Computed values

Within sX-LDA, VSb₃Se₈ in #166 is found to have a maximum site-projected spin moment of 2.415 μB.

Within DFT (LDA), AgMn₂SbTe₄ in #121 (remark: not the ground state) is found to have a maximum site-projected spin moment of 4.524 μB.

Within DFT (r2SCAN), K2VBr6 in Fm-3m (spins alternating (001) planes) is found to have a maximum site-projected spin moment of 1.079 μB.

Within r²SCAN+D3(BJ), C₁₀H₂CuF₁₂O₄ in #2 (at 1 GPa) is found to have a maximum site-projected spin moment of 0.661 μB.

VGeO₄ in #109 was studied in LDA+U, where its maximum site-projected spin moment equals 1.020 μB.

Within r²SCAN+rVV10, ReTe2Cl12 in P-1 (-1.2% uniaxial strain along [001]) is found to have a maximum site-projected spin moment of 2.394 μB, an E(ε) − E(0) of 0.435 meV atom⁻¹ and a uniaxial stress (tension positive) of -0.315 GPa.

Sr₂LaMn₂O₇ in #107 (spins alternating (110) planes) was studied in hybrid DFT (HSE06), where its maximum site-projected spin moment equals 3.509 μB. Measurements on Sr2LaMn2O7 (bilayer Ruddlesden-Popper, tetragonal, type-A AFM, I4/mmm) find an ordered moment of 2.63 μB (for Mn, 20 K, single crystal neutron diffraction).

Sn₂VMo₂Te₁₀ in #164 was studied in hybrid DFT (HSE06), where its maximum site-projected spin moment equals 1.982 μB.

Sr₈RuRhO₁₂ in #148 was studied in DFT (r2SCAN), where its maximum site-projected spin moment equals 1.970 μB.

Sr₂NiO₄ in #227 was studied in M05, where its maximum site-projected spin moment equals 2.029 μB.

Within r²SCAN+SOC, MnC₁₈N₅H₁₆O₄ in #2 (+4.5% uniaxial strain along [001]) is found to have a maximum site-projected spin moment of 3.647 μB and a largest orbital moment magnitude on any atom of 0.016 μB.

FePdSe₄ in #12 (spins up-up-down) was studied in DFT (LDA), where its maximum site-projected spin moment equals 1.211 μB.

TlCrIO₆ in #5 (spins 120° spiral) was studied in PBEsol+U, where its maximum site-projected spin moment equals 1.737 μB and its relative energy (ferromagnetic start = 0) equals -11.48 meV per Cr atom.

Within LDA (VWN), Mg₂HgMnTe₄ in #156 (remark: not the ground state) is found to have a maximum site-projected spin moment of 4.406 μB.

Within BEEF-vdW, Sr₂Fe₂OSe₂F₂ in #139 (spins alternating (101) planes) is found to have a maximum site-projected spin moment of 3.201 μB.

Within hybrid DFT (HSE06), orthorhombic SrCuO₂ (+2% uniaxial strain along [010], other dimensions held) is found to have a maximum site-projected spin moment of 0.716 μB, an E(ε) − E(0) of 2.521 meV atom⁻¹ and a uniaxial stress (tension positive) of 2.849 GPa.

Within HSE06+D3(BJ), Hf₂VS₂Se₄ in #164 (-1.6% uniaxial strain along [0001]) is found to have a maximum site-projected spin moment of 1.316 μB, an E(ε) − E(0) of 1.073 meV atom⁻¹ and a uniaxial stress (tension positive) of -1.006 GPa.

Within vdW-DF-cx, HfVO4 in C2/m is found to have a maximum site-projected spin moment of 0.949 μB.

α-oxygen (O) (+1% uniaxial strain along [010]) was studied in HISS, where its maximum site-projected spin moment equals 0.661 μB.

TlMnF₃ in #221 (+2% uniaxial strain along [001]) was studied in hybrid DFT (HSE06), where its maximum site-projected spin moment equals 4.620 μB. Experimentally, unstrained TlMnF3 (Pm-3m) has an ordered moment of 4.9 μB (for Mn, neutron powder diffraction).

Nb₃VO₆ in #182 was studied in hybrid DFT (HSE06), where its maximum site-projected spin moment equals 1.970 μB.

Within PBEsol0, PbMn₂F₆ in #162 (spins alternating (11-20) planes) is found to have a maximum site-projected spin moment of 4.635 μB.

Within DFT-PBEsol, LiMnAu₂ in #225 (spins tetrahedral) is found to have a maximum site-projected spin moment of 3.837 μB and a density of electronic states g(E) within roughly 0.4 eV on either side of the Fermi level of 0.473 states/eV per atom.

Within BLYP, MgMn₃SeSTe₂ in #8 (on the lattice of MgCd3SeSTe2) is found to have a maximum site-projected spin moment of 4.716 μB.

MgVO₃ in #148 (spins alternating (10-10) planes) was studied in DFT (LDA), where its maximum site-projected spin moment equals 0.673 μB.

SrIrRhO6 in P-31m was studied in hybrid DFT (HSE06) (remark: doubtful: a missing or small moment may come from starting with too little spin, or none), where its maximum site-projected spin moment equals 0.487 μB.

Within DFT (r2SCAN), MnTeO₃ in #14 (remark: not the ground state) is found to have a maximum site-projected spin moment of 4.492 μB.

Within hybrid DFT (HSE06), TlNiAlF₆ in #149 (+3.6% biaxial strain in the (0001) plane, other dimensions held) is found to have a maximum site-projected spin moment of 1.809 μB, an E(ε) − E(0) of 14.38 meV atom⁻¹ and a half-trace of the in-plane stress tensor (compression negative) of 4.301 GPa.

Within DFT (LDA), MnPdSeS₃ in #8 (+1.6% uniaxial strain along [010]) is found to have a maximum site-projected spin moment of 2.660 μB.

Within DFT-PBEsol, CeCoSb2 in P4/nmm (spins up-up-down-down) is found to have a maximum site-projected spin moment of 0.793 μB, a total energy relative to the calculation initialised with parallel magnetic moments of 61.67 meV per Co atom and a density of electronic states g(E) within roughly 0.4 eV on either side of the Fermi level of 1.847 states/eV per atom.

MnAl₂TiO₆ in #146 (+1% biaxial strain in the (0001) plane, other dimensions held) was studied in AM05 (remark: not the ground state), where its maximum site-projected spin moment equals 4.461 μB.

YUO₄ in #123 (+1.6% biaxial strain in the (001) plane) was studied in DFT (r2SCAN), where its maximum site-projected spin moment equals 0.977 μB, its E(ε) − E(0) equals 9.742 meV atom⁻¹ and its half-trace of the in-plane stress tensor (compression negative) equals 7.545 GPa.